- CuScOS (space group P4/nmm): MACE-MPA-0 (machine-learned potential) mean atomic volume 13.4 Å³/atom
- Ni2InTiO6 (space group R3): DFT (PBEsol) mean atomic volume 10.2 Å³/atom
- Sn2Co2Ca (space group I4/mmm), (101) face, thickness t = 7.8 Å: WC (remark: doubtful: it includes the strain energy of another functional's geometry) surface formation energy 1.37 J/m2
- Fe (iron) (space group I4/mmm), substitutional lead atom, substituted fraction x = 1/36: DFT (PBEsol) (remark: doubtful) mean distance between the dopant and its 12 nearest neighbours 2.601 angstrom
- Ti2Ga2O7 (space group P2_1/c), neutral titanium vacancy defect, 44-atom supercell: DFT (PBEsol) mean outward relaxation of the nearest neighbours around the defect -0.188 angstrom, maximum host-atom displacement 0.948 angstrom
- ceria (CeO2) (space group Fm-3m), (111) surface, 12.5 Å film: r²SCAN+SOC electron affinity χ 4.49 eV; vs measured: CeO2 (Fm-3m): electron affinity = 4 eV (from conduction band minimum versus vacuum)
- IrScLu5O12 (space group P1): r2SCAN meta-GGA bulk modulus K 165 GPa
- In4Rh (space group P4/mmm), (001) face, thickness t = 6.0 Å: HSE06 hybrid DFT (remark: doubtful: it includes the strain energy of another functional's geometry) surface formation energy 0.68 J/m2
- marcasite iron disulfide (space group Pnnm), (100) face, thickness t = 8.8 Å: optB88-vdW E_vac − EF 4.73 eV
- Zn3CdCsAs3 (space group Pmm2), zinc-site gallium (site 2 of 3), substituted fraction x = 1/12: DFT (PBEsol) (remark: doubtful) ΔE_sub 0.16 eV
- InCuAu (space group I4mm), (110) face, thickness t = 9.6 Å: HSE06 hybrid DFT (remark: doubtful: it includes the strain energy of another functional's geometry) surface formation energy 0.47 J/m2
- L12 InPt3, indium-site titanium, substituted fraction x = 1/8: HSE06 hybrid DFT DOS within ~0.4 eV of EF 0.522 states/eV per atom
- HgAg2SiS3Se (space group Cm), (010) face, thickness t = 3.9 Å: r2SCAN meta-GGA calculated minimum vertical band gap 0.972 eV
- geikielite (MgTiO3) (space group R-3), Ge substituting for O, 1 in 24: DFT (PBEsol) ΔE_sub 9.76 eV
- Sc4CSe3 (space group Cmmm): r2SCAN meta-GGA mean atomic volume 18.5 Å³/atom
- Zr4GaC2P (space group P-6m2): HSE06 hybrid DFT DOS within ~0.4 eV of EF 0.297 states/eV per atom
- AuLiC2 (space group P-6m2): r2SCAN meta-GGA cell length a 3.785 angstrom, length of lattice vector c 5.201 angstrom
- Ag2HgBr4 (silver tetrabromomercurate) (space group I-42m), neutral bromine-on-mercury antisite defect, relative to the pure elements, supercell of 35 atoms: HSE06 hybrid DFT (remark: doubtful: it includes the strain energy of another functional's geometry) formation energy E_f 2.97 eV
- Cu2SiS3 (space group Fdd2): r2SCAN meta-GGA calculated minimum vertical band gap 1.320 eV; vs measured: Cu2SiS3 (Cc): band gap = 2.56 eV (powder)
- GaAuZr, (11-20)-oriented film, thickness of about 9 Å, with substitution of the outermost Au by Zn: DFT-LDA DOS within ~0.2 eV of EF 0.821 states/eV per atom
- ZnBa2O3 (space group C2/c), barium-site lutetium (site 1 of 2), substituted fraction x = 1/8: HSE06 hybrid DFT calculated E_gap (HOMO-LUMO) 0.000 eV
- ZrHfS2Se2 (space group Cm), free-standing 2D crystal, 1L: r²SCAN+D3(BJ) energy of cleavage 0.34 J/m2
- B2 GaCo (space group Pm-3m), cobalt-site arsenic, substituted fraction x = 1/16: r2SCAN meta-GGA (remark: doubtful: the cells may be in different spin or electronic states, so their differences needn't come from the stated change) lattice volume change on a per-atom basis 4.939 %
- Ag4Au4Pt (space group I4/mmm), (100) face, thickness t = 8.5 Å: DFT (PBEsol) DOS within ~0.2 eV of EF 0.304 states/eV per atom
- RuZrBa2O6 (space group I4/mmm), oxygen-site nitrogen, substituted fraction x = 1/18: r2SCAN meta-GGA ΔE_sub 3.76 eV
- SnZrS3Se (space group Pmn2_1), neutral tin self-interstitial, relative to the pure elements, supercell of 24 atoms: r2SCAN meta-GGA (remark: doubtful: it includes the strain energy of another functional's geometry) formation energy E_f -0.08 eV
- Ru2B3 (space group P63/mmc), Y substituting for Ru, 25% Y: r2SCAN meta-GGA (remark: doubtful: the k-mesh, or the interpolation on it, may be too coarse) DOS within ~0.4 eV of EF 0.238 states/eV per atom
- LaTaO4 (lanthanum tantalate) (space group Cmc2_1), tantalum-site palladium, 12.5% Pd-doped: HSE06 hybrid DFT M_tot per cell 1 μB
- NiCoTaSi3 (space group R3m), cobalt-site gold, substituted fraction x = 1/4: r2SCAN meta-GGA cell length a 3.848 angstrom, length of lattice vector c 19.67 angstrom, mean distance between the dopant and its 8 nearest neighbours 2.664 angstrom, lattice volume change on a per-atom basis 0.953 %
- PtRu (space group P4/mmm): DFT (PBEsol) DOS within ~0.2 eV of EF 1.353 states/eV per atom, Fermi velocity averaged over the Fermi surface 4.786 10⁵ m/s
- BaSi2 (space group Cmmm): DFT (PBEsol) DOS within ~0.4 eV of EF 0.523 states/eV per atom
- Al3PtRu4Ti2 (space group R3m): HSE12 DOS within ~0.2 eV of EF 0.249 states/eV per atom